DFT results

compound, space group, case, method, remark, result, experiment
monoclinic zirconium(IV) iodide (ZrI₄), "P2/c, No. 13", -1.2% axial strain in the [100] direction, DFT (LDA), -, volume 38.0 Å³ per atom, -
orthorhombic BaPbSn₂O₆, "Pmm2, No. 25", -, DFT-PBEsol, -, mean electron mass 0.23 electron masses, -
HfZrO4, P-4m2, "+3% biaxial strain in the (100) plane, other dimensions held", WC, -, "energy relative to the unstrained cell 23.64 meV/atom; mean in-plane stress, positive in tension 10.33 GPa", -
cubic MoHg₇, "Fm3̄m, No. 225", -, DFT-PBEsol, -, volume 20.4 Å³ per atom, -
tetragonal In₂GaAs₂Sb, "I4mm, No. 107", -, r2SCAN+SOC, doubtful, density of states within about 0.2 eV of the Fermi level 0.527 states/eV per atom, -
monoclinic Sc₂YAl₃N₆, "C2/m, No. 12", -, PET-OMat-S (machine-learned potential), -, shear modulus (Hill average) 112.9 GPa; Young's modulus (Hill average) 273.5 GPa; Poisson's ratio (Hill average) 0.211; longitudinal speed of sound in a polycrystal 8.440 km/s; transverse speed of sound in a polycrystal 5.108 km/s; elastic Debye temperature 755.9 K, -
TiVO4, I-4m2, -2.4% biaxial strain in the (110) plane, DFT-PBEsol, -, volume 10.7 Å³ per atom, -
fluorite-type nickel disilicide, -, at 4 GPa, DFT-PBE, -, "density of states within about 0.2 eV of the Fermi level 0.297 states/eV per atom; mean Fermi velocity 6.712 10⁵ m/s; Drude plasma energy (mean over directions) 5.624 eV; resistivity times mean free path, ρλ (mean over directions) 12.62 10⁻¹⁶ Ω m²", NiSi2 (Fm-3m) at ambient pressure: plasma energy 4.6 eV